formula & space group & system & measured & theory & remark & V/N [Å³ per atom] \\
\hline
Ir-Ga-Al compound IrGa2Al6 & P-62m & - & - & mBEEF & - & 16 \\
CsCl-type YbZn & - & - & volume 23.90 Å³/atom (diffraction) & GGA-PBEsol & - & 21 \\
Cd2Ge2As3P & C2 & - & - & r²SCAN & - & 25 \\
Mn-Fe-Pd-Co compound MnFe2PdCo2 & P4mm & - & - & r²SCAN+rVV10 & doubtful: it relaxed to a cell whose proportions differ from the given one's by over 8% & 12 \\
HfSiO4 & I41/amd & +1.5% uniaxial strain along [110] & unstrained HfSiO4 (I41/amd): volume 10.73 Å³/atom (diffraction) & GGA-PBEsol & - & 11 \\
ordered Mg0.375Hg0.625S & R3m & at a pressure of 1 GPa & - & r²SCAN & - & 24 \\
molybdenum zirconium niobium nitride (MoZrNbN2) & R3m & - & - & GGA-PBEsol & - & 12 \\
CaVS3 & Cmc21 & - & - & GGA-PBEsol & - & 19 \\
Au-Sn-Bi compound AuSnBi & Cm & - & - & GGA-PBEsol & - & 27 \\
Rh-Ni-Cu-Al compound Rh2NiCuAl4 & Amm2 & at a pressure of 10 GPa & - & r²SCAN+SOC & - & 12 \\
Ca-Pt-In-Sn compound CaPt4In2Sn & R-3m & - & - & HSE & - & 19 \\
Fe-Co-Pt-Cu compound FeCo4Pt6Cu & Pmm2 & - & - & SevenNet-l3i5 (machine-learned potential) & - & 13 \\
ZrPd2RuSi4 & Pm & - & - & r²SCAN & - & 16 \\
L10 FePt & P4/mmm & - & volume 13.80 Å³/atom (diffraction) & TM & - & 14 \\
magnesium carbide (MgC2) & P4_2/mnm & - & - & GGA-PBEsol & - & 13 \\
Ge2ZrTiO6 & Pm & - & - & HSE & - & 13 \\
silver gold nickel antimonide (AgAuNiSb) & P3m1 & - & - & r²SCAN-L & - & 19 \\
W-Al compound WAl4 & I4/m & - & - & HSE12s & - & 15 \\
lead telluride (PbTe) & P6_3/mmc & -2% axial strain in the [0001] direction & unstrained PbTe (Fm-3m): volume 33.90 Å³/atom (diffraction) & DFT-LDA & - & 33 \\
MgGaSbS & R3m & - & - & PET-OMat-S (machine-learned potential) & - & 27 \\
Al-Mo-Ag-Cu compound Al2Mo2AgCu3 & P4mm & - & - & GGA-PBEsol & - & 14 \\
ordered Hf0.5Ti2.5Ga2 & P4/m & - & - & GGA-PBEsol & - & 16 \\
mercury tin selenide (Hg3Sn2Se5) & I4/mmm & - & - & r²SCAN & - & 25 \\
vanadium cobalt silicide (VCoSi) & F-43m & - & VCoSi (Pnma): volume 12.23 Å³/atom (293 K, diffraction) & r²SCAN & - & 13 \\
SbSeI & Pnma & +0.75% biaxial strain in the (001) plane & unstrained SbSeI (Pnma): volume 31.15 Å³/atom (diffraction) & PET-MAD-S 1.6+D3(BJ) (machine-learned potential) & - & 32 \\
Re-Ru compound Re3Ru & Imm2 & - & - & GGA-PBEsol & - & 14 \\
Sc-Au-Ga compound ScAuGa & P-62m & - & - & r²SCAN & - & 18 \\
hafnium tungsten titanium carbide (HfWTi3C5) & R3m & at a pressure of 2 GPa & - & MS0 & - & 11 \\
Na2SiMoN4 & I-4 & - & - & HSE & - & 13 \\
gallium zinc nitride (Ga2ZnN) & Cmcm & - & - & PET-OMat-S (machine-learned potential) & - & 14 \\
In2Ga2P3As & Pm & - & - & GFN1-xTB (tight binding) & - & 24 \\
Sr & Im-3m & -1.5% isotropic strain within the (111) plane & unstrained Sr (Fm-3m): volume 56.32 Å³/atom (diffraction) & optB88-vdW & - & 50 \\